compound  space group  system  method  remark  result  measured
orthorhombic WIr₂Rh  No. 38  W(Rh)[0], 32-atom cell, from the pure elements  DFT (PBEsol)  -  formation energy E_f 0.34 eV  -
orthorhombic Y₅Ir₂Pb  No. 69  Sc(Y) (3-fold site), 1 in 20  BEEF-vdW  -  near-Fermi-level density of states (DOS, window half-width ≈ 0.4 eV) 0.961 states/eV per atom  -
CoAs2O6  P-31m  (10-11) surface, 12.1 Å film  EV93  not the ground state  largest single-site spin moment (m_max) 2.686 Bohr magnetons  -
orthorhombic Rb₂TiF₅  No. 71  -  r²SCAN+D3(BJ)  -  largest single-site spin moment (m_max) 0.781 Bohr magnetons  -
monoclinic PtPdZn₄  No. 12  -  PET-MAD-S 1.6 (machine-learned potential)  -  frequency of the lowest Γ-point optical mode (negative values denote imaginary frequencies) 77.67 1/cm  -
tetragonal YTaGe  No. 129  (100) facet, 8.0 Å film  r²SCAN+SOC  -  calculated energy gap 0.00 eV  -
tetragonal Sr₂Au  No. 140  Li(Au), 1 in 8  DFT-LDA  doubtful: it includes the strain energy of another functional's geometry  substitution energy E_sub 1.61 eV  -
monoclinic YbH₂O₂Cl  No. 11  (010) facet, 7.0 Å film  SOGGA  4f levels left out  IP 7.03 eV  -
hexagonal Sr₂Ga₃Al  No. 187  V(Al)[0], 24-atom cell  r2SCAN meta-GGA  -  average outward relaxation of the first-neighbor shell around the defect 0.085 angstrom; largest host-atom relaxation distance 0.085 angstrom  -
cubic MgY₃N  No. 221  V(Y)[0], 40-atom cell, from the pure elements  r2SCAN meta-GGA  -  formation energy E_f 2.56 eV  -
monoclinic InGaSe₃  No. 11  atomically thin sheet, 2 layers  GAM  -  m_e* 0.31 m_0  -
SrGeF6  Fm-3m  (001) surface, 12.6 Å film  WC  -  IP 8.55 eV  -
cubic Ta₅W₃  No. 229  -  vdW-DF3-opt2  -  bulk modulus 239 GPa  -
monoclinic MgPt₅Ag₂  No. 12  -  r2SCAN meta-GGA  -  near-Fermi-level density of states (DOS, window half-width ≈ 0.4 eV) 0.611 states/eV per atom  -
orthorhombic CaSn₂Te₃  No. 71  -  HSE06 hybrid DFT  -  volume per atom 32.5 A^3/atom  -
monoclinic SrCaSn₂Te₄  No. 10  Sn(Te)[0] (next to 2 Ca, 3 Sn and 1 Sr), 32-atom cell, from the pure elements  DFT-LDA  doubtful: it includes the strain energy of another functional's geometry  formation energy E_f 2.68 eV  -
monoclinic Ca₃IrNi₆B₂  No. 12  Ga(B), 1 in 6  PET-MAD-S 1.6 (machine-learned potential)  -  substitution energy E_sub 1.28 eV  -
BaBi2O4  C2/m  -  MS0  doubtful  directionally averaged hole effective mass (harmonic mean) 1.443 m_0  -
monoclinic Ga₄Se₃Te₃  No. 8  Ga(Te)[0] (site 2 of 3), 30-atom cell, from the pure elements  DFT-LDA  doubtful: it includes the strain energy of another functional's geometry  formation energy E_f 1.69 eV  -
tetragonal CoPt  No. 129  -  r2SCAN meta-GGA  -  near-Fermi-level density of states (DOS, window half-width ≈ 0.2 eV) 0.894 states/eV per atom; average Fermi velocity 3.966 10⁵ m/s; spin polarisation near the Fermi level -65.78 %; largest single-site spin moment (m_max) 2.070 Bohr magnetons  CoPt (P4/mmm): ordered moment = 1.7 μB (for Co, on a powder)
tetragonal CuAl₃As₂Se₂  No. 115  -  evGW0@r²SCAN  -  calculated widest band gap in the vicinity of the Fermi level 1.605 eV; calculated gap between the highest occupied and lowest unoccupied levels 1.605 eV  -
monoclinic Ba₃In₂Sb₄  No. 12  -  MACE-MPA-0 (machine-learned potential)  -  volume per atom 37.2 A^3/atom  -
Cu4In3GaO8  P2/m  Cl substituting for O (site 3 of 4), 1 in 16  r2SCAN meta-GGA  -  calculated widest band gap in the vicinity of the Fermi level 0.376 eV; calculated gap between the highest occupied and lowest unoccupied levels 0.000 eV  -
orthorhombic Hf₂ZrIrAu₂Al₃  No. 38  (010) facet, 5.8 Å film  WC  -  workfunction 3.61 eV  -
Ta4Nb5  P-3m1  (10-10) surface, 12.0 Å film  DFT (PBEsol)  -  near-Fermi-level density of states (DOS, window half-width ≈ 0.2 eV) 1.308 states/eV per atom  -
AuCu4Mg3Zn  Fmm2  -  DFT (PBEsol)  -  formation energy -0.12 eV atom⁻¹  -
monoclinic La₆Ru₂Zn  No. 12  -  SOGGA  -  near-Fermi-level density of states (DOS, window half-width ≈ 0.4 eV) 1.020 states/eV per atom  -
trigonal ScAlN₂  No. 156  (112̄0) facet, 6.6 Å film  HSE12  -  IP 5.38 eV  -
NiSeS  -  N(S) in a sheet, 25% N  r2SCAN meta-GGA  -  avg. dopant–NN distance (4 neighbors) 2.031 angstrom  -
tetragonal Y₂Pd₂Au  No. 127  -  PET-OMAD-S (machine-learned potential)  -  bulk modulus 99 GPa  -
monoclinic SnZnSeTe  No. 8  -  rVV10  -  near-Fermi-level density of states (DOS, window half-width ≈ 0.4 eV) 0.074 states/eV per atom  -
orthorhombic NbV₅IrAu  No. 25  -  DFT (PBEsol)  -  calculated energy gap 0.00 eV  -